DFT results

crystal	space group	case	method	remark	result	experiment
bcc niobium metal	-	-	DFT (r2SCAN)	-	volume 18.3 Å³/atom	volume 18.56 Å³/atom (diffraction)
BaSi2 (barium silicide)	I4_1/amd	(110) surface plane, 5.0 Å slab	DFT (PBE)	-	mean distance to the nearest neighbour 2.675 Å; distance between the film's outermost nuclei 3.713 Å; shortest distance between two atoms 2.310 Å	-
InGaP2	Cm	-	GFN1-xTB (tight binding)	-	elastic Debye temperature 323.4 K	-
wurtzite aluminium nitride	-	(10-10) surface plane, 8.1 Å slab	DFT (PBEsol)	-	surface energy 2.31 J/m2	-
Sc4InN5	C2/m	(100) surface plane, 13.8 Å slab	HSEsol	-	calculated smallest direct gap 1.040 eV	-
MgZn4S5	R3m	-	DFT (PBE)	-	lowest optical phonon at the zone centre (negative if imaginary) 40.68 cm⁻¹	-
Ruddlesden-Popper distrontium titanate	-	(001) surface plane, 6.3 Å slab	DFT (PBEsol)	-	surface energy 0.73 J/m2	-
AgZr2	I4/mmm	-	DFT (PBEsol)	-	volume 20.6 Å³/atom	volume 21.08 Å³/atom (diffraction)
LaAu2	Imma	neutral La vacancy, 24-atom cell, La-rich	revPBE	doubtful: it includes the strain energy of another functional's geometry	formation energy 3.49 eV	-
zircon-type scandium orthoarsenate	-	-	DFT (LDA)	-	calculated band gap 3.86 eV	-
B4 zinc(II) oxide	-	(10-10) surface plane, 8.4 Å slab	PBE+D3(BJ)+U	-	calculated smallest direct gap 1.568 eV	bulk ZnO (P63mc): band gap 3.2 eV (300 K)
SnSi2Ge3	I-4m2	-	DFT (PBE)	doubtful: it includes the strain energy of another functional's geometry	formation energy 0.09 eV/atom	-
Ge4H	-	2D sheet, F-terminated in place of the outermost H	hybrid DFT (HSE06)	-	electron affinity 6.62 eV	-
rutile vanadium(IV) oxide	P4_2/mnm	(100) surface plane, 4.6 Å slab	DFT (LDA)	doubtful: it includes the strain energy of another functional's geometry	surface energy 1.21 J/m2	-
MgPb2Br6	P-31m	-	DFT (PBEsol)	-	elastic constant C33 42.12 GPa; elastic constant C44 18.82 GPa; highest zone-centre vibration of the computed cell 202.2 cm⁻¹; Poisson's ratio (Hill average) 0.344; longitudinal speed of sound in a polycrystal 2.972 km/s; transverse speed of sound in a polycrystal 1.448 km/s	-
3R-MoSSe	R3m	sheet, 1 layer	PBE+D3(BJ)	-	formation energy -0.73 eV/atom	-
HfWN2	P-6m2	-	PET-OMat-S (machine-learned potential)	-	elastic constant C44 171.5 GPa; Poisson's ratio (Hill average) 0.243; longitudinal speed of sound in a polycrystal 6.171 km/s; transverse speed of sound in a polycrystal 3.595 km/s; elastic Debye temperature 533.6 K	-
Mg3TeSe2	Cmc2_1	-	DFT (PBEsol)	-	static dielectric constant 7.7	-
K (potassium metal)	Im-3m	(111) surface plane, 13.6 Å slab	RPBE	doubtful: it includes the strain energy of another functional's geometry	surface energy 0.12 J/m2	K (Im-3m): mean surface energy 0.12 J/m²
TiV3Al2C2	P3m1	-	DFT (r2SCAN)	-	lattice constant a 2.920 Å; lattice constant c 13.30 Å	-
Ni2GeSi	Pmn2_1	(010) surface plane, 16.0 Å slab	DFT (PBEsol)	doubtful: it includes the strain energy of another functional's geometry	surface energy 1.99 J/m2	-
chalcopyrite copper gallium ditelluride	-	neutral lithium in an interstitial position, 32-atom host supercell, chemical potentials taken from the elemental phases	DFT (PBE)	-	formation energy -0.23 eV	-
Co3V2Si4	P-3m1	-	DFT (r2SCAN)	-	density of states within about 0.4 eV of the Fermi level 0.415 states/eV per atom	-
Ba3SrCo4O12	Pm	iron-on-cobalt substitution (site 1 of 4), 12.5% Fe doping	DFT (LDA)	-	density of states within about 0.4 eV of the Fermi level 0.432 states/eV per atom; spin polarisation near the Fermi level -60.22 %; net spin moment of the cell 8.818 μB; largest spin moment on one atom 1.859 μB	-
InAlN2	Pna2_1	(100) surface plane, 8.6 Å slab	PBE+D3(BJ)	-	calculated band gap 1.02 eV	Al0.5In0.5N (alloy, wurtzite, P63mc): optical gap 2.56 eV (film, sputtered on sapphire, degenerate n-type 10^20-10^21 cm-3, Burstein-Moss shifted)
LaCrO3 (lanthanum chromium oxide)	R-3c	nickel-on-chromium substitution, on 1 of 6 sublattice sites	HSEsol	-	calculated widest gap near the Fermi level 3.135 eV; calculated gap between filled and empty levels 0.156 eV; net spin moment of the cell 0.000 μB; largest spin moment on one atom 2.824 μB	undoped LaCrO3 (orthorhombic, Pnma): optical gap 3.4 eV (optical measurement)
Ce	Fm-3m	neutral Ce vacancy, 27-atom cell, from the pure elements	DFT (PBEsol)	-	formation energy 1.50 eV	-
Ga4Te3S	P3m1	-	PET-OMat-S+D3(BJ) (machine-learned potential)	-	elastic constant C44 9.19 GPa	-
BN (boron nitride)	P-6m2	-	HSE06@PBE	-	calculated smallest direct gap 5.803 eV	BN (hexagonal (layered), P63/mmc): smallest direct gap 6.42 eV (film, 300 K, photocurrent excitation spectroscopy)
Na3BiO4	I-42m	(100) surface plane, 5.2 Å slab	DFT (LDA)	-	ionization energy 5.77 eV	-
BeZnO2	I-42d	-	DFT (PBEsol)	-	lattice constant a 4.254 Å; lattice constant c 7.937 Å; density 4.920 g/cm³; mean distance to the nearest neighbour 1.737 Å; shortest distance between two atoms 1.659 Å	-
α-lithium metaaluminate	R-3m	-0.75% biaxial strain in the (0001) plane ({111} of the parent cubic lattice)	DFT (PBEsol)	-	lattice constant a 2.782 Å; lattice constant c 14.21 Å	unstrained LiAlO2 (R-3m): a = 2.799, c = 14.18 Å